Simulation summary

When CaPdF4 in #140 is calculated with r²SCAN, the E_f is -2.82 eV per atom.
We ran r²SCAN on neutral V(Zr) in ordered Hf0.25Zr0.75O2 in #121 (zirconium-rich environment) and found that its E_f is 14.56 eV.
When Cu16CdGa6ZrB8S32 in #82 is calculated with r2SCANh, the volume per atom is 16.6 Å^3/atom.
We ran r2SCAN+U on NiAl3V4O16 in #2 and found that its bulk modulus B0 is 112 GPa.
When MnAl2O5 in #15 is calculated with r²SCAN, the magnetization M is 0.00 μB/atom.
When zinc-blende MnS is calculated with r²SCAN, the area-weighted mean surface energy from the Wulff construction is 0.65 J m-2, the dominant facet family's share of the equilibrium crystal shape (ECS) area is 100 %, the equilibrium crystal shape (ECS) flatness is 1, the elongation of the equilibrium crystal habit is 1, the sphericity (Wulff construction) is 0.90 and the formation energy of a 5-nanometer particle is -1.007 eV per atom.
When CoTeSe in #61 is calculated with r²SCAN, the E_f is -0.21 eV per atom.
We ran r²SCAN on RbZr4O2N3 in #166 and found that its volume per atom is 13.5 Å^3/atom.
When Ni16Pt15AuGe7Si24B in #1 is calculated with r²SCAN, the bulk modulus B0 is 175 GPa.
We ran r²SCAN on NaFe2Ni in Cmcm and found that its crystallographic density Dx is 4.88 g/cm3, its decomposition energy (negative if stable) is 520 meV atom⁻¹, its E_coh is 3.30 eV per atom and its density of states at the Fermi level is 0.53 per eV per atom.
When Sr3WO6 in #148 is calculated with r2SCANh, the calculated energy gap is 4.41 eV.
We ran r²SCAN on RbBaTaNb4O9 in #99 and found that its shear modulus G is 119 GPa and its modulus of elasticity is 297 GPa.
When RbSbTeO6 in #163 is calculated with r²SCAN, the shear modulus G is 28 GPa and the modulus of elasticity is 72 GPa.
We ran r2SCAN+rVV10 on Ti2Bi in I4/mmm (no spin) and found that its crystallographic density Dx is 8.39 g/cm3, its E_coh is 4.34 eV per atom and its density of states at the Fermi level is 1.03 per eV per atom.
We ran r²SCAN on PbHf3O8 in #3 and found that its volume per atom is 12.6 Å^3/atom.
We ran r²SCAN on the (150) surface of ordered Mg0.2Zn0.8O in #33 and found that its surface formation energy is 1.18 J m-2.
When rutile-type CoF2 is calculated with r2SCAN+U, the volume per atom is 11.7 Å^3/atom. Experimentally, CoF2 (P42/mnm) has a volume of 11.68 Å³/atom (diffraction).
We ran HSE on Rb3Er2SbS6 in #12 (remark: 4f levels left out) and found that its calculated Eg^dir is 3.41 eV and its calculated electronic band gap Eg with SOC included is 3.08 eV.
We ran HSE on Ba3Nb6Si4O26 in P31m and found that its calculated Eg^dir is 4.35 eV and its calculated electronic band gap Eg with SOC included is 4.34 eV.
We ran r2SCAN+rVV10 on the (101) surface of VGaAl2 in #139 and found that its surface formation energy is 2.03 J m-2.
We ran r2SCAN+rVV10 on rock-salt InN in Fm-3m and found that its E_f is -0.02 eV per atom. When InN (P63mc) is measured, the formation enthalpy is -4.8 kcal/mol (298 K).
When the (01-12) surface of TlBa6Lu2Ta3O18 in P-3 is calculated with r²SCAN, the surface formation energy is 1.12 J m-2.
We ran r²SCAN on the (11-20) surface of hematite (Fe2O3) and found that its surface formation energy is 1.39 J m-2. As measured, Fe2O3 (R-3c) has a mean surface energy of 1.35 J/m² (300 K).
When the (112) surface of Be2GeSiAs4 in #82 is calculated with r²SCAN (remark: may be polar), the surface formation energy is 1.13 J m-2.